DFT results

Crystal & Space group & Case & lab value & Functional & Result \\
\hline
L10 FePt & - & - & volume = 13.70 Å³/atom (diffraction) & DFT (LDA) & volume 13.1 Å³/atom \\
Ag2 Ga1 O4 V1 & C2/m, monoclinic & - & - & DFT-PBEsol & density of states within about 0.4 eV of the Fermi level 0.371 states/eV per atom; largest spin moment on one atom 1.476 μB \\
Ge3 N4 Nb3 O6 & Amm2, orthorhombic & - & - & DFT (r2SCAN) & density 5.752 g/cm³; mean distance to the nearest neighbour 1.940 Å; lattice constant a 9.779 Å; lattice constant b 3.939 Å; lattice constant c 9.721 Å; mean distance from the Ge site to its 6 nearest neighbours 1.987 Å \\
Al1 Be1 Ir1 Ti1 & F-43m, cubic & - & - & B1WC & bulk modulus 200 GPa \\
Hf1 Zn5 Zr4 & P4/mmm, tetragonal & [100] axis strained uniaxially by -1.6% & - & hybrid DFT (HSE06) & volume 18.3 Å³/atom \\
Ba1 F6 Sn1 & Fm-3m, cubic & -0.8% equibiaxial strain in (111) & - & MS0 & computed smallest direct gap 6.627 eV \\
Cr3 Rh13 & Amm2, orthorhombic & under 16 GPa & - & mBEEF & computed band gap 0.00 eV \\
Ag5 Al1 & Cmmm, orthorhombic & constrained to the Pt5Al lattice & - & DFT-PBEsol & density of states within about 0.2 eV of the Fermi level 0.278 states/eV per atom \\
Li3 O4 Sb1 & I4/mmm, tetragonal & - & - & DFT-PBEsol & hole mass (harmonic mean over directions) 1.205 m_e \\
O1 Sn1 & Pca21, orthorhombic & - & O1 Sn1 (P4/nmm): band gap = 0.7 eV & rev-vdW-DF2 & computed band gap 1.71 eV \\
Au1 Mg1 Zr1 & P-62m, hexagonal & - & - & DFT (LDA) & density of states within about 0.2 eV of the Fermi level 0.752 states/eV per atom \\
Fe2 Ni5 W1 & I4/mmm, tetragonal & - & - & DFT-PBEsol & bulk modulus 239 GPa \\